We ran PBEsol on a 2D sheet of BiAsSeTe2 and found that its formation energy is -0.12 eV/atom.
We ran PBEsol on CdHgO2 (P4/mmm) and found that its DOS within ~0.2 eV of EF is 0.169 states/eV per atom and its average vF is 3.665 10⁵ m/s.
We ran PET-MAD-S 1.6 (machine-learned potential) on Rb2Cs2PBr (R-3m) and found that its formation energy is -0.89 eV/atom.
We ran SevenNet-0 (machine-learned potential) on MgHf2O5 (Cmcm) (uniaxial strain ε = -1.6% along [010]) and found that its cell volume per atom is 13.4 Å3/atom.
We ran PBE+U on SrVF7 (P2_1/m) and found that its formation energy is -3.25 eV/atom.
When LiCuS (P4_2/mmc) is calculated with PBE, the theoretical band gap Eg is 0.32 eV. As measured, LiCuS (phase not stated) has an optical gap of 2.5 eV (assuming forbidden direct transition, sputtered film, optical transmission and reflection).
When ScFeS3 (Pm-3m) is calculated with r²SCAN, the theoretical band gap Eg is 0.00 eV.
We ran HSE06 on Sb4SeTe5 (P1) and found that its theoretical min. direct gap is 0.362 eV.
We ran PBE on In2GaAl3N6 (Cm) (-1.2% isotropic strain within the (001) plane) and found that its electron effective mass m* is 0.20 m₀.
We ran PBE on SrMg3 (P63/mmc) (+2.25% biaxial strain in the (0001) plane) and found that its cell volume per atom is 30.9 Å3/atom.
We ran PBE on zinc-blende BP (F-43m) and found that its low-frequency dielectric constant is 9.3. Experimentally, it has a static permittivity of 11 (zincblende, 300 K).
We ran r²SCAN on FeMn2CSn (P4/mmm) and found that its DOS within ~0.2 eV of EF is 0.517 states/eV per atom, its degree of spin polarisation around EF is -3.50 % and its largest single-site spin moment (m_max) is 3.517 μB.
We ran PBE+D3(BJ) on HAsS3 (R-3) and found that its cell volume per atom is 16.2 Å3/atom.
We ran r²SCAN on rock-salt NaBr and found that its theoretical band gap Eg is 4.98 eV. Measurements on it find a band gap of 7.5 eV (rock-salt, approximate).
We ran PBE on La2YLuO6 (Pm) (uniaxial strain ε = -1.2% along [010]) (remark: doubtful) and found that its reciprocal of the direction-averaged inverse hole effective mass is 2.371 m₀.
When V2O2Se (I41md) is calculated with LDA, the DOS within ~0.2 eV of EF is 0.885 states/eV per atom, the degree of spin polarisation around EF is 14.95 % and the largest single-site spin moment (m_max) is 1.220 μB.
When Mo2SSe3 (P-3m1) is calculated with SevenNet-l3i5+D3(BJ) (machine-learned potential), the cell volume per atom is 19.4 Å3/atom.
We ran PBE+D3(BJ) on rhombohedral Al4C3 (R-3m) (+3% uniaxial strain along [0001]) and found that its cell volume per atom is 11.8 Å3/atom. Experimentally, unstrained Al4C3 (R-3m) has a volume of 11.42 Å³/atom (diffraction).
We ran PBEsol on ZnTa2O6 (C2/m) (at a pressure of 10 GPa) and found that its theoretical band gap Eg is 3.60 eV. Experiment gives ZnTa2O6 (Pbcn) at ambient pressure a band gap of 4.36 eV.
We ran PBEsol on RhCuAl4 (I422) (uniaxial strain ε = +2% along [001]) (remark: doubtful: the k-mesh, or the interpolation on it, may be too coarse) and found that its DOS within ~0.2 eV of EF is 0.385 states/eV per atom.
We ran r²SCAN on NiAs-type CrAs (remark: doubtful) and found that its average vF is 4.884 10⁵ m/s.
We ran SevenNet-0 (machine-learned potential) on La2PtAuAl6 (Cm) and found that its cell volume per atom is 20.8 Å3/atom.
When FeCoPtNi (Pmmm) (+1.6% (010) biaxial strain, out-of-plane dimension fixed) is calculated with LDA, the magnetization M is 1.38 μB per atom. Measurements on unstrained FeCoPtNi (alloy, Fm-3m) find a saturation moment per atom of 1.452 μB (50 K, isothermal magnetization).
When RuFe3Sn4 (R3) is calculated with PBE, the DOS within ~0.2 eV of EF is 0.923 states/eV per atom, the degree of spin polarisation around EF is -62.67 % and the largest single-site spin moment (m_max) is 1.957 μB.
When ZrSi3O8 (R3m) (at 1.5 GPa) is calculated with PET-OMAD-S+D3(BJ) (machine-learned potential), the cell volume per atom is 19.6 Å3/atom.
When B5P3AsSb (R3m) is calculated with PET-OMAD-S (machine-learned potential), the arithmetic mean of the Voigt and Reuss shear moduli is 104.6 GPa, the polycrystalline Young's modulus (Hill) is 251.8 GPa, the VRH Poisson's ratio is 0.203, the theoretical Vickers hardness (Hv, empirical model) is 15.80 GPa, the longitudinal sound speed in the polycrystalline material is 8.045 km/s and the polycrystalline transverse sound velocity is 4.910 km/s.
We ran r²SCAN on LaPt2GeSi (Pmm2) and found that its DOS within ~0.2 eV of EF is 0.470 states/eV per atom.
When Ba8Sb4OH2 (I4/mmm) is calculated with PBEsol, the reciprocal of the direction-averaged inverse hole effective mass is 0.249 m₀.
When In2Cr4O9 (Pbam) is calculated with PBE+U, the magnetization M is 0.67 μB per atom.
When GaAlSb2 (Pmn2_1) is calculated with PBE, the electron effective mass m* is 0.03 m₀.
We ran EAM (force field) on CoAg (P63/mmc) and found that its elastic stiffness c44 is 42.27 GPa, its VRH Poisson's ratio is 0.351, its longitudinal sound speed in the polycrystalline material is 4.716 km/s, its polycrystalline transverse sound velocity is 2.262 km/s and its Debye temperature derived from elastic moduli is 312.0 K.
We ran PBEsol on a 2D sheet of Ti2MoReSeS7 (remark: doubtful) and found that its vacuum work function is 5.78 eV.